Calculated properties

Sb2Se3, 2D sheet
functional: PBE+D3(BJ)
CBM depth below vacuum: 4.9 eV

3C-SiC (F-43m), ε_[110] = +3%, uniaxial
functional: Vashishta (force field)
ΔE vs. the undeformed cell: 9.152 meV/atom
stress along the uniaxial loading direction (positive for tension): 9.273 GPa

In3GaSe3S (P3m1), at 4 GPa
functional: PET-OMAD-S+D3(BJ) (machine-learned potential)
softest optical mode frequency at q = 0 (negative if unstable): 26.32 cm⁻¹

cubic CsRbHfI6 (F-43m)
functional: DFT (LDA)
remark: doubtful: it includes the strain energy of another functional's geometry
formation energy: -1.6 eV atom⁻¹

rhombohedral InCrO3 (R3c)
functional: DFT-PBE
net magnetic moment μ: 0.6 μ_B/atom

monoclinic LaYNb2O8 (C2)
functional: WC
remark: doubtful: it includes the strain energy of another functional's geometry
formation energy: -3.4 eV atom⁻¹

hexagonal LiAlPI (P63mc), (0001) in-plane biaxial strain of +2%, no out-of-plane cell relaxation
functional: DFT-PBEsol
nearest-neighbor distance averaged over all atoms: 2.441 Å
distance from lithium to the closest atom in its first coordination shell: 2.507 Å
distance from Li to its farthest first-shell neighbor: 2.507 Å

tetragonal AgLi3H8N4 (I-4), +3% (001) biaxial strain
functional: revPBE
electron effective mass m*: 0.53 m_e

hexagonal CaZrIr6Si4 (P6/mmm)
functional: DFT-PBEsol
remark: doubtful: it includes the strain energy of another functional's geometry
formation energy: -0.7 eV atom⁻¹

rhombohedral VHfCN (R3m)
functional: PET-OMAD-S (machine-learned potential)
formation energy: -1.1 eV atom⁻¹

orthorhombic AgLiTa2O6 (Cmmm), at a pressure of 6 GPa
functional: vdW-DF
electron effective mass m*: 0.43 m_e

BiSbSeTe2, 2D sheet, isotropic in-plane strain of +3%
functional: DFT-PBE
electron effective mass m*: 0.09 m_e

tetragonal ordered Ba0.5Ca0.5FCl (P4mm), ε_[001] = +1.6%, uniaxial
functional: HSE06@PBE
calculated electronic band gap: 6.5 eV

TaC (P-62m)
functional: SevenNet-0 (machine-learned potential)
bulk modulus B: 310 GPa
expt.: TaC (Fm-3m): bulk modulus 344 GPa (room-temperature experiment of Brown et al. 1966)

wurtzite CdSe (P63mc)
functional: DFT-PBE
formation energy: -0.6 eV atom⁻¹
expt.: formation enthalpy -144.8 kJ/mol

SrPbTi2O6 (Fm-3m)
functional: DFT-r2SCAN
remark: doubtful: it includes the strain energy of another functional's geometry
formation energy: -3.0 eV atom⁻¹

tetragonal ordered Mg0.5Cd0.5Ni2O4 (I-4m2)
functional: PET-OMat-S (machine-learned potential)
volume: 11 Å³ per atom

AuInI4 (C2/m)
functional: BLYP+D3
formation energy: -0.7 eV atom⁻¹

tetragonal ordered BaZr0.5Ti0.5O3 (P4/mmm), ε_[110] = -2%, uniaxial
functional: PET-OMAD-S (machine-learned potential)
volume: 13 Å³ per atom

HfNiSi2 (Pmn21), +0.75% biaxial strain in the (001) plane
functional: DFT-r2SCAN
DOS within ~0.2 eV of E_F: 0.272 states/eV per atom

trigonal ordered GaSe0.75S0.25 (P3m1)
functional: HSE06@PBE
calculated min. direct gap: 1.682 eV

trigonal ordered Hg0.5Zn0.5S (P3m1)
functional: DFT-PBEsol
elastic stiffness constant C13: 47.88 GPa
elastic stiffness constant C33: 127.9 GPa
elastic stiffness constant C44: 19.81 GPa

orthorhombic BaI2 (Pnma), (001) in-plane biaxial strain of +4.5%, no out-of-plane cell relaxation
functional: PBE+D3(BJ)
calculated electronic band gap: 3.6 eV

orthorhombic PbIn2O4 (Ama2)
functional: DFT-PBEsol
remark: doubtful
electron effective mass m*: 0.95 m_e

cubic La2CuTiS6 (Fm-3m)
functional: MACE-MPA-0 (machine-learned potential)
volume: 21 Å³ per atom

rhombohedral HfTi2V2N5 (R3m), -0.8% (0001) biaxial strain
functional: DFT-PBE
out-of-plane strain ε_⊥ for the (0001) orientation: 0.674 %

orthorhombic ordered In0.2Ga0.6Al0.2Sb (Imm2), +1.2% (001) biaxial strain
functional: DFT-PBE
remark: doubtful
ΔE vs. the undeformed cell: 1.727 meV/atom

PbFe2SnO6 (P4/mmm), at 1.5 GPa
functional: LDA+U
DOS within ~0.2 eV of E_F: 0.279 states/eV per atom
spin polarisation of the electronic states near the Fermi level: 70.24 %
maximum site-projected spin moment: 3.751 Bohr magnetons

tetragonal AgHg2N (P4/mmm)
functional: SevenNet-0 (machine-learned potential)
formation energy: 0.9 eV atom⁻¹

Ge3C (P3m1)
functional: rSCAN
remark: doubtful: it includes the strain energy of another functional's geometry
formation energy: 0.5 eV atom⁻¹

CrPS4, 2D sheet
functional: DFT-PBEsol
calculated electronic band gap: 0.6 eV

orthorhombic MgAgN (Pnma), +1.6% [100] uniaxial strain, lateral dimensions fixed
functional: DFT-PBEsol
DOS within ~0.4 eV of E_F: 0.171 states/eV per atom
ΔE vs. the undeformed cell: 1.418 meV/atom
stress along the uniaxial loading direction (positive for tension): 2.319 GPa